Simulation summary

At the PBE+U level, orthorhombic SrGd2Rh8B6 (strontium gadolinium rhodium boride) in Fmmm, no. 69 shows an E_form of -0.6 eV/atom.

At the PET-OMat-S (machine-learned potential) level, hexagonal Ta2ZrN3 (tantalum zirconium nitride) in P-6, no. 174 shows a Voigt–Reuss–Hill shear modulus of 161.4 GPa, a modulus of elasticity (Hill average) of 403.4 GPa, a second-order elastic constant C11 of 456.3 GPa, a second-order elastic constant C12 of 185.3 GPa, a second-order elastic constant C13 of 142.0 GPa and a second-order elastic constant C33 of 575.4 GPa.

According to r2SCAN+rVV10, rhombohedral B2 Ba1 O7 Sc2 in R32, no. 155 has a conduction-band effective mass of 0.64 mₑ.

According to LDA, hexagonal intermetallic MnFe3 in P-6m2, no. 187 has an E_form of -0.2 eV/atom.

At the GGA-PBEsol level, orthorhombic Cr2WMoN4 (chromium tungsten molybdenum nitride) in Pmm2, no. 25 (+0.75% (001) biaxial strain) shows an average DOS within approximately ±0.2 eV of the Fermi level of 0.619 states/eV per atom, a degree of spin polarisation around EF of 12.87 %, a max. atomic spin moment ms of 1.101 μB, an E_strain of 2.274 meV/atom and a mean in-plane normal stress in the tension-positive convention of 5.638 GPa.

At the r²SCAN level, rhombohedral AgAlS2 (silver aluminum sulfide) in R3m, no. 160 (remark: doubtful: it includes the strain energy of another functional's geometry) shows a ΔE relative to I-42d of 89.83 meV/atom.

According to WC, monoclinic HfNbTi2O8 (hafnium niobium titanium oxide) in C2/m, no. 12 (remark: doubtful) has an average DOS within approximately ±0.4 eV of the Fermi level of 0.333 states/eV per atom and a degree of spin polarisation around EF of 33.86 %.

At the GGA-PBEsol level, orthorhombic InGaAlSb3 (indium gallium aluminum antimonide) in Imm2, no. 44 (-2% (100) biaxial strain) shows a cell parameter a of 4.498 Å, a lattice parameter b of 4.353 Å, a c of 18.32 Å, a theoretical density of 5.340 g/cm3, a mean nearest-neighbor separation of 2.661 Å and a minimum first-shell coordination distance d_min of Al of 2.638 Å.

According to LDA, trigonal Se2 Si1 in P-3m1, no. 164 has an E_form of -0.4 eV/atom. Measurements on Se2 Si1 (phase not stated) find a formation enthalpy of -177.6 kJ/mol (single crystal, 298.15 K, fluorine combustion calorimetry).

According to GGA-PBEsol, hexagonal YNi4B (yttrium nickel boride) in P6/mmm, no. 191 ([11-20] axis strained by +3%, remaining dimensions unchanged) has an average DOS within approximately ±0.4 eV of the Fermi level of 0.590 states/eV per atom, an E_strain of 8.870 meV/atom and a uniaxial stress (tension positive) of 7.718 GPa.

According to PET-OMAD-S (machine-learned potential), trigonal Pb1 Se1 Sn2 Te2 in P-3m1, no. 164 has a frequency of the lowest Γ-point optical mode (negative values denote imaginary frequencies) of 34.74 cm⁻¹.

According to GGA-PBEsol, monoclinic Mg3 Pb1 Se2 Te2 in Cm, no. 8 has a Mg-site bond length averaged over the 4 nearest neighbours of 2.704 Å.

At the GGA-PBEsol level, FePt2Ni9 in P4/mmm (+1% uniaxial strain along [001]) shows a net spin moment of 0.8 μB/atom.

According to r²SCAN, cubic CaF2 has an atomic volume of 13 Å³/atom. In experiments on CaF2 (Fm-3m), the volume is 13.59 Å³/atom (diffraction).

At the r²SCAN level, half-Heusler ScAuSn in F-43m shows a Voigt–Reuss–Hill shear modulus of 51.10 GPa, a modulus of elasticity (Hill average) of 131.2 GPa, a second-order elastic constant C11 of 152.1 GPa, a second-order elastic constant C12 of 75.51 GPa and a second-order elastic constant C44 of 62.02 GPa.

According to WC, orthorhombic CdZnO2 (cadmium zinc oxide) in Pmc2_1, no. 26 has an E_form of -1.4 eV/atom.

According to WC, orthorhombic La3TiAl2O9 (lanthanum titanium aluminum oxide) in Cmmm, no. 65 (biaxially strained by +1.6% in the (001) plane, cell otherwise fixed) has a net spin moment of 0.1 μB/atom.

According to PBE+rVV10L, wurtzite InP in P63mc (-3% biaxial strain in the (11-20) plane) has a conduction-band effective mass of 0.06 mₑ. Measurements on InP (P63mc) find an electron mass of 0.078 m_e (nanostructure, along c, magneto-photoluminescence up to 29 T).

According to Stillinger-Weber (force field), rhombohedral CdZnS2 (cadmium zinc sulfide) in R3m, no. 160 has a ΔE relative to P3m1 of 0.00 meV/atom.

According to GGA-PBE, fluorite CdF2 in Fm-3m (-2.4% biaxial strain in the (001) plane) has an atomic volume of 13 Å³/atom. Measurements on unstrained CdF2 (Fm-3m) find a volume of 13.03 Å³/atom (diffraction).

According to GGA-PBE, trigonal Cs2TiWBr6 (cesium titanium tungsten bromide) in P-3m1, no. 164 has an atomic volume of 32 Å³/atom.

At the LDA level, L12-ordered Fe3Pd shows an average DOS within approximately ±0.2 eV of the Fermi level of 1.733 states/eV per atom, a mean Fermi velocity ⟨vF⟩ of 2.548 10⁵ m/s, a degree of spin polarisation around EF of 33.08 % and a max. atomic spin moment ms of 1.784 μB.

At the PET-OMat-S (machine-learned potential) level, cubic PtSi (platinum silicide) in P2_13, no. 198 shows an atomic volume of 15 Å³/atom. Experimentally, PtSi (Pnma) has a volume of 14.79 Å³/atom (diffraction).

According to PW91, Zr3NbC4 in R-3m (remark: doubtful: it includes the strain energy of another functional's geometry) has an E_form of -0.9 eV/atom.